DFT results

At the SevenNet-l3i5 (machine-learned potential) level, CuAg2CaF8 (I-4) (remark: without LO-TO splitting) shows a highest-frequency Γ mode without LO–TO splitting of 475 cm⁻¹. According to GGA-PBEsol, GeC (P3m1) (pressure: 6 GPa) has a calculated energy gap of 1.86 eV. According to MACE-MPA-0 (machine-learned potential), GaNb4C2P (P-6m2) has a bulk modulus of 195 GPa. According to HSE, orthorhombic ZnSiN2 (Pna2_1) (+3.6% [100]/[010] shear strain) has a threshold energy for strong absorption (10 per micrometer) of 6.194 eV, a R(589 nm) of 12.34 %, a n at 589 nm of 2.083, a k (589 nm) of 0.000, a n at 193 nm of 2.717 and a k (193 nm) of 0.212. When ZnSiN2 (Pna21) is measured, the refractive index is 2.18 (film, at 676.4 nm, in the basal plane, TM guided mode, assumed to be n_y). According to PET-OMAD-S (machine-learned potential), SnPb5Se6 (P-3m1) (under uniaxial strain of +1% in the [0001] direction) has a volume per atom of 28.1 A^3/atom. According to r²SCAN, C15 Co2Nb (Fd-3m) (under uniaxial strain of +3% in the [001] direction) has a volume per atom of 12.5 A^3/atom. Measurements on unstrained Co2Nb (Fd-3m) find a volume of 12.95 Å³/atom (diffraction). According to HSE, Zr3Ba4S10 (I4/mmm) (under uniaxial strain of +3% in the [110] direction) has a calculated direct band gap of 1.500 eV, an energy relative to the unstrained structure of 6.186 meV/atom and a stress along the uniaxial loading direction (positive for tension) of 2.507 GPa. At the optB88-vdW level, PdAgZnIn (F-43m) shows a volume per atom of 17.5 A^3/atom. At the N12 level, MnTa11 (Cmmm) shows a DOS near EF (about ±0.4 eV) of 1.165 states/eV per atom. According to HSE, Yb4As2O (I4/mmm) (remark: 4f levels left out) has a calculated energy gap of 1.60 eV. According to r2SCAN+D3(BJ), Pt5SSe8Te (P3m1) (+2% biaxial strain in the (0001) plane) has a unit-cell parameter a of 3.819 Å, a length of lattice vector c of 24.85 Å, a density of 9.348 g/cm^3, an average nearest-neighbour interatomic distance of 2.535 Å, a smallest first-neighbour distance of tellurium of 2.624 Å and a longest Te–X distance (X = first-shell neighbor) of 2.624 Å. According to r²SCAN, FeZr2Hf4As2 (Amm2) ([010] axis strained by -3%, remaining dimensions unchanged) has a DOS near EF (about ±0.2 eV) of 0.829 states/eV per atom, an energy relative to the unstrained structure of 13.08 meV/atom and a stress along the uniaxial loading direction (positive for tension) of -7.373 GPa. According to r²SCAN, InAl7Ir2Ba2 (P2/m) has a unit-cell parameter a of 7.865 Å, a cell length b of 4.137 Å, a length of lattice vector c of 8.255 Å, a density of 5.969 g/cm^3, an average nearest-neighbour interatomic distance of 2.689 Å and a lattice parameter β (conventional cell) of 94.13 deg. At the LDA level, Co2B3 (P6_3/mmc) shows a ΔEf of -0.23 eV/atom. According to HSE06+D3, C7H3F2N (P2_1/m) has a unit-cell parameter a of 3.777 Å, a cell length b of 7.500 Å, a length of lattice vector c of 10.77 Å, a density of 1.519 g/cm^3, an average nearest-neighbour interatomic distance of 1.197 Å and a lattice parameter β (conventional cell) of 94.65 deg. According to LDA, SrO2 (C2/c) (+1.5% [010]/[001] shear strain) has a calculated direct band gap of 3.183 eV. At the AM05 level, La2SiO5 (C2/c) (+1.5% biaxial strain parallel to (001)) shows an electron effective mass of 0.82 m_e. At the PET-OMat-S (machine-learned potential) level, FeLi2O4 (Cmcm) (remark: not the ground state) shows a volume per atom of 10.9 A^3/atom. According to GGA-PBEsol, CuCaAs (P6_3/mmc) has a volume per atom of 19.4 A^3/atom. According to r2SCAN+SOC, LuInSn2 (P4/nmm) has a DOS near EF (about ±0.2 eV) of 0.384 states/eV per atom. At the HSE level, Rh4Y3CeP4 (C2) (remark: doubtful: the average over energy may be far from the value at the Fermi level itself, and can even change the other way) shows a DOS near EF (about ±0.4 eV) of 0.439 states/eV per atom. At the LDA level, Pd5MnSb (P4/mmm) shows a C13 of 158.7 GPa, a C33 of 234.8 GPa, a C44 of 92.48 GPa, a largest local spin magnetic moment μ_spin of 3.843 Bohr magnetons, a magnetocrystalline anisotropy energy (MAE, easy axis positive) of -0.002 meV/atom and an E_MCA/V (easy axis positive) of -0.016 MJ/m³. At the r²SCAN level, Zn2Ag3F7 (I4/mmm) (pressure: 4 GPa) shows a unit-cell parameter a of 3.939 Å, a length of lattice vector c of 19.68 Å, a density of 6.388 g/cm^3, an average nearest-neighbour interatomic distance of 2.082 Å, a smallest first-neighbour distance of silver of 2.233 Å and a longest Ag–X distance (X = first-shell neighbor) of 2.786 Å. According to PET-OMAD-S (machine-learned potential), InLa2O2 (I4/mmm) (-0.8% biaxial strain parallel to (001)) has an energy relative to the unstrained structure of 1.135 meV/atom and an average in-plane normal stress (+ tensile, − compressive) of -0.951 GPa. At the GGA-PBEsol level, Cr2ScSi2 (I4/mmm) (remark: not the ground state) shows a ΔEf of -0.43 eV/atom. According to HSE, TlPd2La2 (P4/mbm) (pressure: 4.5 GPa) has a calculated energy gap of 0.00 eV. According to SevenNet-l3i5 (machine-learned potential), ordered SnS0.2Te0.8 (R3m) (+3% biaxial strain in (11-20), no Poisson relaxation) has an energy relative to the unstrained structure of 13.46 meV/atom and an average in-plane normal stress (+ tensile, − compressive) of 2.029 GPa. According to HSE, InGa3Al4N8 (P3m1) (at 3 GPa) has a calculated direct band gap of 2.660 eV and a hole eff. mass (directional harmonic avg.) of 0.820 m_e. At the PET-OMat-S (machine-learned potential) level, InB3SbAs3 (P1) shows a lowest Γ-point phonon frequency excluding acoustic modes (imaginary reported as negative) of 50.64 cm⁻¹. According to LDA, C15 ZrMo2 (Fd-3m) (remark: without LO-TO splitting) has a highest-frequency Γ mode without LO–TO splitting of 348 cm⁻¹. At the GGA-PBEsol level, CrLa2MgO6 (R-3) shows a volume per atom of 11.5 A^3/atom. At the LDA level, VBaI4 (P2/m) (uud spin arrangement) shows a largest local spin magnetic moment μ_spin of 2.738 Bohr magnetons and a relative energy (FM start = 0) of -2.303 meV per V atom.